DFT results

ZnGeN2 in P3m1; CHGNet 0.3.0 (machine-learned potential); volume: 12 Å³ per atom [experimental value: ZnGeN2 (Pna21): volume 11.40 Å³/atom (diffraction)]
rutile SnO2 in P42/mnm; PBE; volume: 13 Å³ per atom [experimental value: volume 11.92 Å³/atom (diffraction)]
CuFeV4O12 in C2; PBE+U; volume: 14 Å³ per atom
SiGe in P6_3/mmc; PBEsol; volume: 18 Å³ per atom
Sr2AlNbO6 in P4/mmm; LAK; volume: 12 Å³ per atom
SiSn in P63mc; LDA; volume: 26 Å³ per atom
MnVC2 in P-6m2, -3% strain applied along the [0001] axis; PBEsol; volume: 8 Å³ per atom
CuAu-ordered Ga2PAs; PBEsol; volume: 21 Å³ per atom
AlVC2 in R3m; PBE; volume: 12 Å³ per atom
HfTiFe2H2 in Amm2; PBE; volume: 10 Å³ per atom
Si2CGe in Cm; CHGNet 0.3.0 (machine-learned potential) (remark: doubtful: it relaxed to a cell whose proportions differ from the given one's by over 8%); volume: 15 Å³ per atom
NaBa3BiO6 in R-3c, -1% strain applied along the [1-100] axis; LDA; volume: 17 Å³ per atom
Ge2STe in Cm; PBE; volume: 25 Å³ per atom
sudburyite (PdSb) in P6_3/mmc, under 1 GPa; PBE; volume: 21 Å³ per atom [experimental value: PdSb (P63/mmc) at ambient pressure: volume 20.10 Å³/atom (diffraction)]
Pb2LaNbO6 in C2/m; MACE-MPA-0 (machine-learned potential); volume: 16 Å³ per atom
GaBPAs in P3m1, -0.8% (0001) biaxial strain; r2SCAN; volume: 17 Å³ per atom
Sn5Si7 in Cm, -1% (001) biaxial strain; r2SCAN; volume: 25 Å³ per atom
geikielite (MgTiO3) in R-3, under 2.5 GPa; PET-MAD-S 1.6 (machine-learned potential); volume: 10 Å³ per atom [experimental value: MgTiO3 (R-3) at ambient pressure: volume 10.25 Å³/atom (diffraction)]
Hf3Nb3C4 in P3m1, under 4 GPa; PBEsol; volume: 14 Å³ per atom
PbBi2RuO6 in R32, under 6 GPa; r2SCAN; volume: 16 Å³ per atom
NiCo2CuAl2 in P-4m2; SevenNet-0 (machine-learned potential); volume: 14 Å³ per atom
Ta3VO10 in Pmm2; PBE; volume: 12 Å³ per atom
Tl3Al in P-6m2; PBE; volume: 28 Å³ per atom
layered α-LiAlO2, +0.75% (0001) biaxial strain; PBE+D4; volume: 8 Å³ per atom [experimental value: unstrained LiAlO2 (P41212): volume 10.52 Å³/atom (diffraction)]